{"compound": "Rb4NaFeO4", "space_group": "Pmmn, no. 59", "method": "PBE+U", "lattice parameter a [Å]": 7.621, "cell length b [Å]": 9.077, "lattice parameter c [Å]": 6.611}
{"compound": "B27 iron monoboride", "system": "uniaxially strained by +1.5% along [010]", "method": "DFT (PBE)", "lattice parameter a [Å]": 5.367, "cell length b [Å]": 2.990, "lattice parameter c [Å]": 3.983, "ρ [g cm⁻³]": 6.928, "mean distance to the closest neighbouring atom [Å]": 1.966, "shortest B nearest-neighbour distance [Å]": 1.807, "lab value": "FeB (Pnma): a = 5.501, b = 2.948, c = 4.06 Å (powder X-ray diffraction, on the paper's own axes); unstrained FeB (Pnma): density = 6.75 g/cm³"}
{"compound": "Al2SeS", "space_group": "P3m1, no. 156", "system": "(0001) biaxial strain, ε = -0.8%", "method": "PBE+D3(BJ)", "lattice parameter a [Å]": 3.607, "lattice parameter c [Å]": 16.05, "ρ [g cm⁻³]": 3.030, "mean distance to the closest neighbouring atom [Å]": 2.374, "shortest Se nearest-neighbour distance [Å]": 2.419, "longest Se–X distance (X = first-shell neighbor) [Å]": 2.420}
{"compound": "KMn2O3", "space_group": "R-3m, no. 166", "method": "PBE+U", "lattice parameter a [Å]": 6.236, "lattice parameter c [Å]": 18.49}
{"compound": "barium nickel diphosphate", "space_group": "P-1, no. 2", "method": "PBE+U", "lattice parameter a [Å]": 5.337, "cell length b [Å]": 7.479, "lattice parameter c [Å]": 7.661}
{"compound": "NaLiSb2Se4", "space_group": "Pmm2, no. 25", "system": "uniaxially strained by +1% along [001]", "method": "r2SCAN meta-GGA", "lattice parameter a [Å]": 4.070, "cell length b [Å]": 5.694, "lattice parameter c [Å]": 8.619, "ρ [g cm⁻³]": 4.899, "mean distance to the closest neighbouring atom [Å]": 2.761, "shortest Li nearest-neighbour distance [Å]": 2.666}
{"compound": "CdHgSSe", "space_group": "P3m1, no. 156", "method": "DFT-LDA", "lattice parameter a [Å]": 4.181, "lattice parameter c [Å]": 6.848, "ρ [g cm⁻³]": 6.790, "mean distance to the closest neighbouring atom [Å]": 2.540, "shortest Se nearest-neighbour distance [Å]": 2.605, "longest Se–X distance (X = first-shell neighbor) [Å]": 2.618}
{"compound": "L12 Fe3Pt", "space_group": "Pm-3m", "method": "DFT (PBEsol)", "lattice parameter a [Å]": 3.687, "ρ [g cm⁻³]": 12.01, "mean distance to the closest neighbouring atom [Å]": 2.607, "shortest Fe nearest-neighbour distance [Å]": 2.607, "longest Fe–X distance (X = first-shell neighbor) [Å]": 2.607, "lab value": "a = 3.73 Å (L1_2, ordered, below 850 C)"}
{"compound": "NiCuAl2", "space_group": "P4/mmm, no. 123", "method": "DFT (PBE)", "lattice parameter a [Å]": 2.935, "lattice parameter c [Å]": 5.891, "ρ [g cm⁻³]": 5.768, "mean distance to the closest neighbouring atom [Å]": 2.525}
{"compound": "In2GaAlS6", "space_group": "R3, no. 146", "system": "R3 chemical order, 25% hetero-pairs", "method": "DFT (PBEsol)", "lattice parameter a [Å]": 6.306, "lattice parameter c [Å]": 17.12, "ρ [g cm⁻³]": 4.384, "mean distance to the closest neighbouring atom [Å]": 2.431}
{"compound": "V4Zn5", "space_group": "I4/mmm, no. 139", "system": "(001) biaxial strain, ε = +0.8%", "method": "DFT (PBEsol)", "lattice parameter a [Å]": 8.801, "lattice parameter c [Å]": 3.129, "ρ [g cm⁻³]": 7.271, "mean distance to the closest neighbouring atom [Å]": 2.533, "shortest V nearest-neighbour distance [Å]": 2.504, "longest V–X distance (X = first-shell neighbor) [Å]": 3.129, "lab value": "unstrained V4Zn5 (I4/mmm): a = 8.91, c = 3.22 Å"}
{"compound": "SrSnO3", "space_group": "Imma", "system": "+0.8% uniaxial strain along [100]", "method": "DFT (PBE)", "lattice parameter a [Å]": 5.839, "cell length b [Å]": 8.147, "lattice parameter c [Å]": 5.826, "ρ [g cm⁻³]": 6.096, "mean distance to the closest neighbouring atom [Å]": 2.175, "shortest O nearest-neighbour distance [Å]": 2.089, "lab value": "unstrained SrSnO3 (orthorhombic, Pnma): density = 6.56 g/cm³ (powder, X-ray density)"}
{"compound": "AlBN2", "space_group": "P-3m1", "method": "PBE+D3(BJ)", "lattice parameter a [Å]": 2.866, "lattice parameter c [Å]": 13.79, "ρ [g cm⁻³]": 2.227, "mean distance to the closest neighbouring atom [Å]": 1.655}
{"compound": "InGa2As2Sb", "space_group": "P3m1, no. 156", "system": "uniaxially strained by -1.2% along [1-100]", "method": "DFT (PBEsol)", "lattice parameter a [Å]": 4.168, "lattice parameter c [Å]": 10.43, "ρ [g cm⁻³]": 5.522, "mean distance to the closest neighbouring atom [Å]": 2.537, "shortest Ga nearest-neighbour distance [Å]": 2.467, "longest Ga–X distance (X = first-shell neighbor) [Å]": 2.644}
{"compound": "Mg4CdZnO6", "space_group": "P2/m, no. 10", "method": "DFT-LDA", "lattice parameter a [Å]": 5.225, "cell length b [Å]": 3.007, "lattice parameter c [Å]": 7.418, "ρ [g cm⁻³]": 5.286, "mean distance to the closest neighbouring atom [Å]": 2.092, "cell angle beta (conventional cell) [deg]": 90.09}
{"compound": "Gd3CSb", "space_group": "Pm-3m, no. 221", "method": "DFT (PBE)", "lattice parameter a [Å]": 4.930, "ρ [g cm⁻³]": 8.391, "mean distance to the closest neighbouring atom [Å]": 2.669, "shortest Sb nearest-neighbour distance [Å]": 3.486, "longest Sb–X distance (X = first-shell neighbor) [Å]": 3.486}
{"compound": "In3AlAs4", "space_group": "R3m, no. 160", "system": "(0001) biaxial strain, ε = -1.6%", "method": "DFT (PBEsol)", "lattice parameter a [Å]": 4.166, "lattice parameter c [Å]": 41.89, "ρ [g cm⁻³]": 5.309, "mean distance to the closest neighbouring atom [Å]": 2.547, "shortest In nearest-neighbour distance [Å]": 2.591, "longest In–X distance (X = first-shell neighbor) [Å]": 2.642}
{"compound": "Cu6FeO4", "space_group": "P42/nmc, no. 137", "method": "PBE+U", "lattice parameter a [Å]": 7.219, "lattice parameter c [Å]": 5.227}
{"compound": "Ag4CuAl5", "space_group": "P-6m2, no. 187", "method": "DFT (PBEsol)", "lattice parameter a [Å]": 2.901, "lattice parameter c [Å]": 21.52, "ρ [g cm⁻³]": 6.666, "mean distance to the closest neighbouring atom [Å]": 2.706, "shortest Cu nearest-neighbour distance [Å]": 2.555, "longest Cu–X distance (X = first-shell neighbor) [Å]": 2.555}
{"compound": "NiAl2", "space_group": "P-3m1, no. 164", "method": "r2SCAN meta-GGA", "lattice parameter a [Å]": 2.770, "lattice parameter c [Å]": 6.055, "ρ [g cm⁻³]": 4.650, "mean distance to the closest neighbouring atom [Å]": 2.456, "shortest Al nearest-neighbour distance [Å]": 2.456, "longest Al–X distance (X = first-shell neighbor) [Å]": 2.456}
{"compound": "MgBi2CrO6", "space_group": "R3", "method": "PBE+U", "lattice parameter a [Å]": 5.580, "lattice parameter c [Å]": 14.14}
{"compound": "CaInNH2", "space_group": "P-6m2, no. 187", "system": "P = 2 GPa", "method": "rev-vdW-DF2", "lattice parameter a [Å]": 3.508, "lattice parameter c [Å]": 8.439, "ρ [g cm⁻³]": 3.155, "mean distance to the closest neighbouring atom [Å]": 2.175, "shortest Ca nearest-neighbour distance [Å]": 2.318, "longest Ca–X distance (X = first-shell neighbor) [Å]": 2.318}
{"compound": "Pb3Zr2TiO9", "space_group": "Amm2, no. 38", "method": "DFT (PBE)", "lattice parameter a [Å]": 4.087, "cell length b [Å]": 17.54, "lattice parameter c [Å]": 5.987, "ρ [g cm⁻³]": 7.707, "mean distance to the closest neighbouring atom [Å]": 2.072, "shortest O nearest-neighbour distance [Å]": 1.856}
{"compound": "TiSi2O6", "space_group": "C222", "system": "-1.6% uniaxial strain along [010]", "method": "DFT (PBE)", "lattice parameter a [Å]": 5.189, "cell length b [Å]": 9.343, "lattice parameter c [Å]": 5.905, "ρ [g cm⁻³]": 2.321, "mean distance to the closest neighbouring atom [Å]": 1.649, "shortest Ti nearest-neighbour distance [Å]": 1.812}
{"compound": "Fe4Co3Ni", "space_group": "Cmmm", "system": "-0.75% uniaxial strain along [010]", "method": "DFT (PBE)", "lattice parameter a [Å]": 5.675, "cell length b [Å]": 11.18, "lattice parameter c [Å]": 2.893, "ρ [g cm⁻³]": 8.300, "mean distance to the closest neighbouring atom [Å]": 2.456, "shortest Ni nearest-neighbour distance [Å]": 2.475}
{"compound": "cobalt monoselenide", "space_group": "P63/mmc, no. 194", "system": "P = 1.5 GPa", "method": "DFT (PBEsol)", "lattice parameter a [Å]": 3.540, "lattice parameter c [Å]": 5.088, "ρ [g cm⁻³]": 8.294, "mean distance to the closest neighbouring atom [Å]": 2.407, "shortest Se nearest-neighbour distance [Å]": 2.407, "longest Se–X distance (X = first-shell neighbor) [Å]": 2.407, "lab value": "CoSe (NiAs type, P63/mmc) at ambient pressure: a = 3.61, c = 5.28 Å (composition may deviate from nominal); CoSe (hexagonal, P63/mmc) at ambient pressure: density = 7.65 g/cm³ (298 K)"}
{"compound": "InCu7O4", "space_group": "C2/m", "system": "-1% biaxial strain in the (001) plane", "method": "r2SCAN meta-GGA", "lattice parameter a [Å]": 6.292, "cell length b [Å]": 5.909, "lattice parameter c [Å]": 9.241, "ρ [g cm⁻³]": 6.124, "mean distance to the closest neighbouring atom [Å]": 1.885, "shortest Cu nearest-neighbour distance [Å]": 1.819}
{"compound": "monoclinic Li2ZrO3", "space_group": "C2/c", "method": "DFT (PBE)", "lattice parameter a [Å]": 5.454, "cell length b [Å]": 9.076, "lattice parameter c [Å]": 5.454, "ρ [g cm⁻³]": 4.084, "mean distance to the closest neighbouring atom [Å]": 2.082, "cell angle beta (conventional cell) [deg]": 112.7, "lab value": "a = 5.427, b = 9.031, c = 5.423 Å (powder X-ray diffraction, on the paper's own axes), density = 4150 kg/m³ (298 K, theoretical density)"}
{"compound": "fluorite cerium(IV) oxide", "method": "DFT (PBEsol)", "lattice parameter a [Å]": 5.398, "ρ [g cm⁻³]": 7.269, "mean distance to the closest neighbouring atom [Å]": 2.337, "shortest O nearest-neighbour distance [Å]": 2.337, "longest O–X distance (X = first-shell neighbor) [Å]": 2.337, "lab value": "a = 5.41 Å (fluorite, X-ray diffraction), density = 7132 kg/m³, or 7.132 g/cm³ (296 K)"}
{"compound": "FeNbO2Se2", "space_group": "P2/m, no. 10", "system": "FM", "method": "rev-vdW-DF2", "lattice parameter a [Å]": 5.411, "cell length b [Å]": 3.160, "lattice parameter c [Å]": 5.701, "ρ [g cm⁻³]": 5.785, "mean distance to the closest neighbouring atom [Å]": 2.159, "cell angle beta (conventional cell) [deg]": 94.12}
{"compound": "ZrTiGe2", "space_group": "Amm2, no. 38", "method": "DFT (PBE)", "lattice parameter a [Å]": 7.552, "cell length b [Å]": 3.861, "lattice parameter c [Å]": 4.890, "ρ [g cm⁻³]": 6.623, "mean distance to the closest neighbouring atom [Å]": 2.670, "shortest Ge nearest-neighbour distance [Å]": 2.635}
{"compound": "Sr2HfSnTe6", "space_group": "P-3m1, no. 164", "system": "P = 3 GPa", "method": "DFT (PBE)", "lattice parameter a [Å]": 7.659, "lattice parameter c [Å]": 6.163, "ρ [g cm⁻³]": 6.566, "mean distance to the closest neighbouring atom [Å]": 3.040, "average Sr-site bond length (12 nearest neighbors) [Å]": 3.744}